Calculated properties

When Al4Sr9Ba3O16F4 (space group P422) is calculated with r2SCAN, the highest mode slope is 6.2 cm-1/GPa, the highest mode Gruneisen parameter is 0.77, the least Gruneisen parameter of modes from 50 cm-1 is 0.2 and the bulk modulus is 99 GPa.
When Cu3CaO4 (space group Pm-3n) is calculated with r2SCAN, the highest mode slope is 4.5 cm-1/GPa, the highest mode Gruneisen parameter is 1.38, the least Gruneisen parameter of modes from 50 cm-1 is 0.12 and the bulk modulus is 168 GPa.
We ran r2SCAN on GaCrSe3 (space group Pnma) and found that its highest mode slope is 5.3 cm-1/GPa, its highest mode Gruneisen parameter is 0.63, its least Gruneisen parameter of modes from 50 cm-1 is -0.3 and its bulk modulus is 35 GPa.
When α-BaSnP2O8 is calculated with r2SCAN, the highest mode slope is 3.8 cm-1/GPa, the highest mode Gruneisen parameter is 0.19, the least Gruneisen parameter of modes from 50 cm-1 is -0.1 and the bulk modulus is 58 GPa.
We ran r2SCAN on NASICON-type AgHf2P3O12 and found that its highest mode slope is 6.5 cm-1/GPa, its highest mode Gruneisen parameter is 0.67, its least Gruneisen parameter of modes from 50 cm-1 is -20.1 and its bulk modulus is 124 GPa.
When Cu2PrSi2 (space group I4/mmm) is calculated with r2SCAN, the highest mode slope is 6.4 cm-1/GPa, the highest mode Gruneisen parameter is 1.97, the least Gruneisen parameter of modes from 50 cm-1 is 1.61 and the bulk modulus is 117 GPa.
We ran r2SCAN on Al5C3N (space group P6_3/mmc) and found that its highest mode slope is 5.5 cm-1/GPa, its highest mode Gruneisen parameter is 1.16, its least Gruneisen parameter of modes from 50 cm-1 is 0.1 and its bulk modulus is 180 GPa.
We ran r2SCAN+U on NiCa4O6 (space group R-3c) and found that its highest mode slope is 4.8 cm-1/GPa, its highest mode Gruneisen parameter is 1.03, its least Gruneisen parameter of modes from 50 cm-1 is 0.8 and its bulk modulus is 124 GPa.
We ran r2SCAN on CuAu-ordered AlGaN2 and found that its highest mode slope is 4.2 cm-1/GPa, its highest mode Gruneisen parameter is 1.20, its least Gruneisen parameter of modes from 50 cm-1 is 0.24 and its bulk modulus is 204 GPa.
When TiFeO3 (space group P1) is calculated with r2SCAN+U, the highest mode slope is 3.3 cm-1/GPa, the highest mode Gruneisen parameter is 0.86, the least Gruneisen parameter of modes from 50 cm-1 is 0.73 and the bulk modulus is 182 GPa. As measured, TiFeO3 (ilmenite, R-3) has a bulk modulus of 170 GPa (298 K).
When NbYBa2O6 (space group I4/m) is calculated with r2SCAN, the highest mode slope is 6.3 cm-1/GPa, the highest mode Gruneisen parameter is 1.14, the least Gruneisen parameter of modes from 50 cm-1 is 0.4 and the bulk modulus is 143 GPa.
We ran r2SCAN on Cr2MnS4 (space group C2/m) and found that its highest mode slope is 4.7 cm-1/GPa, its highest mode Gruneisen parameter is 0.89, its least Gruneisen parameter of modes from 50 cm-1 is 0.1 and its bulk modulus is 70 GPa.
We ran r2SCAN on brown phase CuNd2BaO5 and found that its highest mode slope is 5.9 cm-1/GPa, its highest mode Gruneisen parameter is 1.21, its least Gruneisen parameter of modes from 50 cm-1 is 0.77 and its bulk modulus is 134 GPa.
When δ′-Ti2N (space group I41/amd) is calculated with r2SCAN, the highest mode slope is 3.8 cm-1/GPa, the highest mode Gruneisen parameter is 1.13, the least Gruneisen parameter of modes from 50 cm-1 is 0.47 and the bulk modulus is 191 GPa.
We ran r2SCAN on CaZn11 (space group I41/amd) and found that its highest mode slope is 5.1 cm-1/GPa, its highest mode Gruneisen parameter is 1.85, its least Gruneisen parameter of modes from 50 cm-1 is 1.3 and its bulk modulus is 85 GPa.
When SrHfP2O8 (space group C2/m) is calculated with r2SCAN, the highest mode slope is 4.0 cm-1/GPa, the highest mode Gruneisen parameter is 0.19, the least Gruneisen parameter of modes from 50 cm-1 is -2.3 and the bulk modulus is 59 GPa.
When CaAgP (space group P-62m) is calculated with r2SCAN, the highest mode slope is 6.1 cm-1/GPa, the highest mode Gruneisen parameter is 1.67, the least Gruneisen parameter of modes from 50 cm-1 is 1.04 and the bulk modulus is 73 GPa.
When CoVB3 (space group Cmcm) is calculated with r2SCAN, the highest mode slope is 4.3 cm-1/GPa, the highest mode Gruneisen parameter is 1.40, the least Gruneisen parameter of modes from 50 cm-1 is 1.07 and the bulk modulus is 304 GPa.
When Rh3YB2 (space group P6/mmm) is calculated with r2SCAN, the highest mode slope is 5.7 cm-1/GPa, the highest mode Gruneisen parameter is 2.18, the least Gruneisen parameter of modes from 50 cm-1 is 0.2 and the bulk modulus is 225 GPa.
We ran r2SCAN on CdAg2SiSeS3 (space group Cm) and found that its highest mode slope is 9.4 cm-1/GPa, its highest mode Gruneisen parameter is 1.12, its least Gruneisen parameter of modes from 50 cm-1 is 0.1 and its bulk modulus is 59 GPa.
We ran r2SCAN on chalcopyrite ZnSiN2 and found that its highest mode slope is 5.1 cm-1/GPa, its highest mode Gruneisen parameter is 1.24, its least Gruneisen parameter of modes from 50 cm-1 is 0.54 and its bulk modulus is 217 GPa.
We ran r2SCAN+rVV10 on Bi2MnTe4 (space group R-3m) and found that its highest mode slope is 3.0 cm-1/GPa, its highest mode Gruneisen parameter is 0.60, its least Gruneisen parameter of modes from 50 cm-1 is 0.3 and its bulk modulus is 31 GPa.
We ran r2SCAN on W3Mo (space group Fm-3m) and found that its highest mode slope is 1.2 cm-1/GPa, its highest mode Gruneisen parameter is 1.68, its least Gruneisen parameter of modes from 50 cm-1 is 1.68 and its bulk modulus is 308 GPa.
When ε-TaN (space group P-62m) is calculated with r2SCAN, the highest mode slope is 3.9 cm-1/GPa, the highest mode Gruneisen parameter is 1.85, the least Gruneisen parameter of modes from 50 cm-1 is 1.0 and the bulk modulus is 326 GPa. In the lab, it shows a bulk modulus of 288 GPa (powder, synchrotron X-ray diffraction in a diamond anvil cell).
We ran r2SCAN+U on Fe4CaBaO8 (space group P-31m) and found that its highest mode slope is 5.7 cm-1/GPa, its highest mode Gruneisen parameter is 0.73, its least Gruneisen parameter of modes from 50 cm-1 is -1.3 and its bulk modulus is 102 GPa.
We ran r2SCAN on PtBiSe (space group P2_13) and found that its highest mode slope is 2.4 cm-1/GPa, its highest mode Gruneisen parameter is 1.40, its least Gruneisen parameter of modes from 50 cm-1 is -0.7 and its bulk modulus is 100 GPa.
We ran r2SCAN on FePrGe3 (space group I4mm) and found that its highest mode slope is 5.1 cm-1/GPa, its highest mode Gruneisen parameter is 1.46, its least Gruneisen parameter of modes from 50 cm-1 is 0.9 and its bulk modulus is 85 GPa.
We ran r2SCAN on Sr2Bi2O5 (space group Pnma) and found that its highest mode slope is 5.2 cm-1/GPa, its highest mode Gruneisen parameter is 0.37, its least Gruneisen parameter of modes from 50 cm-1 is -0.8 and its bulk modulus is 46 GPa.
We ran r2SCAN on orthorhombic CrB and found that its highest mode slope is 4.0 cm-1/GPa, its highest mode Gruneisen parameter is 1.37 and its bulk modulus is 282 GPa. In experiments on it, the bulk modulus is 269 GPa (powder, X-ray diffraction under hydrostatic compression).
We ran r2SCAN on La4Ge3 (space group I-43d) and found that its highest mode slope is 2.7 cm-1/GPa, its highest mode Gruneisen parameter is 0.90, its least Gruneisen parameter of modes from 50 cm-1 is 0.5 and its bulk modulus is 52 GPa.
When Ge2SeS (space group Pmc2_1) is calculated with r2SCAN+rVV10, the highest mode slope is 0.4 cm-1/GPa, the highest mode Gruneisen parameter is 0.03, the least Gruneisen parameter of modes from 50 cm-1 is -0.3 and the bulk modulus is 26 GPa.
When CuMnSb (space group F-43m) is calculated with r2SCAN, the highest mode slope is 4.6 cm-1/GPa, the highest mode Gruneisen parameter is 2.02, the least Gruneisen parameter of modes from 50 cm-1 is 2.02 and the bulk modulus is 84 GPa. In the lab, it shows a bulk modulus of 58.2 GPa (powder, synchrotron XRD in a diamond anvil cell).